HSE run on ScGaN2 (P3m1) finished: theoretical width of the largest electronic gap close to EF = 3.392 eV, theoretical energy separation between the highest filled and lowest empty states = 3.392 eV
DD-RSH-CAM run on gallium aluminum nitride (GaAl₄N₅) (Cm, monoclinic), neutral nitrogen vacancy (site 5 of 5), 50-atom host supercell finished: theoretical width of the largest electronic gap close to EF = 3.018 eV, theoretical energy separation between the highest filled and lowest empty states = 1.148 eV, total magnetization of the cell = 1 μ_B, largest atomic spin magnetic moment = 0.052 μ_B
HSE run on magnesium copper tin telluride (MgCu₂SnTe₄) (I4̄2m, tetragonal) (remark: doubtful) finished: theoretical width of the largest electronic gap close to EF = 0.901 eV
r²SCAN run on MgZn3S4 (P3m1), Bi substituting for S (site 8 of 8), 4.17% Bi finished: theoretical width of the largest electronic gap close to EF = 1.326 eV, theoretical energy separation between the highest filled and lowest empty states = 0.000 eV [measured: Zn0.75Mg0.25S (alloy, P63mc): band gap = 3.95 eV (film, 300 K, optical transmission)]
TM run on silver indium sulfide (AgInS₂) (R3m, rhombohedral), neutral silver interstitial, 28-atom host supercell finished: theoretical width of the largest electronic gap close to EF = 0.672 eV, theoretical energy separation between the highest filled and lowest empty states = 0.000 eV [measured: undoped AgInS2 (chalcopyrite, I-42d): band gap = 1.87 eV (300 K)]
evGW0@r2SCAN run on BeP2 (C2/c), V substituting for P (site 1 of 5), 1 in 16 finished: theoretical width of the largest electronic gap close to EF = 0.277 eV, theoretical energy separation between the highest filled and lowest empty states = 0.277 eV
HSE run on Na2HgBr4 (Cmmm), neutral Hg interstitial, 28-atom cell finished: theoretical width of the largest electronic gap close to EF = 1.540 eV, theoretical energy separation between the highest filled and lowest empty states = 1.206 eV
r²SCAN run on barium strontium tantalum oxide (Ba₃SrTa₂O₉) (P6₃/m, hexagonal), neutral tantalum vacancy, 30-atom host supercell (remark: doubtful: the cell, or its vacuum, may be too small for this result) finished: theoretical width of the largest electronic gap close to EF = 2.764 eV, theoretical energy separation between the highest filled and lowest empty states = 0.209 eV
M08-SO run on barium vanadium oxide (Ba₂V₃O₉) (P2₁, monoclinic) (remark: doubtful) finished: theoretical width of the largest electronic gap close to EF = 6.940 eV
DD-r2SCANH run on magnesium zinc oxide (MgZn₃O₄) (C2/m, monoclinic), nickel at the zinc position (site 2 of 2), x_Ni = 8.33% finished: theoretical width of the largest electronic gap close to EF = 3.586 eV, theoretical energy separation between the highest filled and lowest empty states = 3.586 eV, total magnetization of the cell = 2 μ_B, largest atomic spin magnetic moment = 1.786 μ_B [measured: Mg0.25Zn0.75O (alloy, wurtzite, P63mc): band gap = 3.8 eV (film, 300 K, optical absorption)]
HSE run on calcium lanthanum silver selenide (CaLaAgSe₃) (Cmcm, orthorhombic) finished: theoretical width of the largest electronic gap close to EF = 2.206 eV, theoretical energy separation between the highest filled and lowest empty states = 2.206 eV
rev-vdW-DF2 run on magnesium cadmium telluride (MgCdTe₂) (Pmc2₁, orthorhombic), selenium at the tellurium position (site 1 of 2), x_Se = 6.25% finished: theoretical width of the largest electronic gap close to EF = 1.334 eV, theoretical energy separation between the highest filled and lowest empty states = 1.334 eV
r2SCANh run on AsHSr (R3m, rhombohedral), neutral hydrogen vacancy, 48-atom host supercell finished: theoretical width of the largest electronic gap close to EF = 1.000 eV, total magnetization of the cell = 1 μ_B, largest atomic spin magnetic moment = 0.105 μ_B
HSE run on titanium tantalum oxide (TiTa₃O₆) (R3̄, rhombohedral) finished: theoretical width of the largest electronic gap close to EF = 1.266 eV, theoretical energy separation between the highest filled and lowest empty states = 1.266 eV
r2SCAN+D3(BJ)-ATM run on indium gallium aluminum arsenide (InGaAl₄As₆) (Cm, monoclinic), neutral arsenic vacancy (site 6 of 6), 36-atom host supercell finished: theoretical width of the largest electronic gap close to EF = 0.741 eV, theoretical energy separation between the highest filled and lowest empty states = 0.000 eV
MN12-SX run on lead oxide (Pb₃O₄) (Pbam, orthorhombic) finished: theoretical width of the largest electronic gap close to EF = 1.994 eV, theoretical energy separation between the highest filled and lowest empty states = 1.994 eV [measured: Pb3O4 (P42/mbc): band gap = 2.1 eV (n-type)]
GW (G₀W₀@r2SCAN) run on Ca₅HP₃ (P6₃/mcm, hexagonal), neutral interstitial argon atom, 36-atom host supercell finished: theoretical width of the largest electronic gap close to EF = 1.981 eV, theoretical energy separation between the highest filled and lowest empty states = 1.981 eV
HSE run on CdS₂Se₂Zn₃ (Cm, monoclinic), indium at the cadmium position, substituted fraction x = 1/4 finished: theoretical width of the largest electronic gap close to EF = 2.007 eV
HSE run on Ga₂SSe₂ (Imm2, orthorhombic), neutral antisite selenium on the sulfur sublattice, 45-atom host supercell finished: theoretical width of the largest electronic gap close to EF = 2.227 eV, theoretical energy separation between the highest filled and lowest empty states = 2.227 eV
PBEsol0 run on zinc aluminum selenide (Zn₃Al₂Se₆) (R3, rhombohedral), indium at the zinc position, x_In = 16.7% (remark: doubtful: the moment doesn't fit the electron count, so bands are partly filled on this k-mesh) finished: theoretical width of the largest electronic gap close to EF = 1.661 eV, theoretical energy separation between the highest filled and lowest empty states = 0.000 eV, total magnetization of the cell = 0.750 μ_B, largest atomic spin magnetic moment = 0.218 μ_B
r2SCAN+D3(BJ) run on BaBi2F12 (P-1), O substituting for F (site 4 of 6), 1 in 24 (remark: doubtful: the result may have an error that comes from the set-up or the analysis) finished: theoretical width of the largest electronic gap close to EF = 2.063 eV
PBE0-1/3 run on Cs2LiBi (Cmcm) finished: theoretical width of the largest electronic gap close to EF = 2.165 eV, theoretical energy separation between the highest filled and lowest empty states = 2.165 eV
HSE run on cesium bismuth chloride (Cs₃Bi₂Cl₉) (P321, trigonal), cadmium at the bismuth position, substituted fraction x = 1/4 finished: theoretical width of the largest electronic gap close to EF = 3.707 eV, theoretical energy separation between the highest filled and lowest empty states = 0.034 eV, largest atomic spin magnetic moment = 0.083 μ_B [measured: undoped Cs3Bi2Cl9 (Pnma): optical gap = 3.02 eV (UV-vis absorption)]
HSE run on yttrium manganese tin oxide (Y₂MnSnO₆) (R3, rhombohedral), neutral oxygen vacancy (site 2 of 2), 40-atom host supercell finished: theoretical width of the largest electronic gap close to EF = 2.653 eV, theoretical energy separation between the highest filled and lowest empty states = 2.653 eV, total magnetization of the cell = 20 μ_B, largest atomic spin magnetic moment = 4.562 μ_B
HSE run on Pb₅S₅SnTe (P3m1, trigonal), aluminum at the tin position, substituted fraction x = 1/4 (remark: doubtful: the cells may differ in a second way, such as a distortion that only some of them made, so their differences needn't come from the stated change) finished: theoretical width of the largest electronic gap close to EF = 0.989 eV
r2SCAN+D3(BJ)-ATM run on beta1-F₆K₂Th, rubidium at the potassium position, substituted fraction x = 1/12 finished: theoretical width of the largest electronic gap close to EF = 7.259 eV, theoretical energy separation between the highest filled and lowest empty states = 7.259 eV
HISS run on double perovskite CoO₆Sr₂Te, iron at the cobalt position, substituted fraction x = 1/4 (remark: doubtful) finished: theoretical width of the largest electronic gap close to EF = 2.802 eV
HSE run on Ga2Al3BAs6 (Pm), neutral Al vacancy (site 2 of 3), 24-atom cell finished: theoretical width of the largest electronic gap close to EF = 0.804 eV, theoretical energy separation between the highest filled and lowest empty states = 0.000 eV
M06-HF run on NOP (P3₂, trigonal), arsenic at the phosphorus position, substituted fraction x = 1/18 finished: theoretical width of the largest electronic gap close to EF = 12.88 eV, theoretical energy separation between the highest filled and lowest empty states = 12.88 eV
HSE run on BiS₃Sb₃Te₃, nanosheet finished: theoretical width of the largest electronic gap close to EF = 1.000 eV, theoretical energy separation between the highest filled and lowest empty states = 1.000 eV
DD-RSH-CAM run on Li-Hf-Pt-Al compound LiHfPtAl (F4̄3m, cubic), zinc at the aluminum position, substituted fraction x = 1/8 finished: theoretical width of the largest electronic gap close to EF = 1.343 eV, theoretical energy separation between the highest filled and lowest empty states = 0.000 eV, largest atomic spin magnetic moment = 0.091 μ_B
PBEsol+U run on scheelite GeO₄Zr finished: theoretical width of the largest electronic gap close to EF = 3.973 eV, theoretical energy separation between the highest filled and lowest empty states = 3.973 eV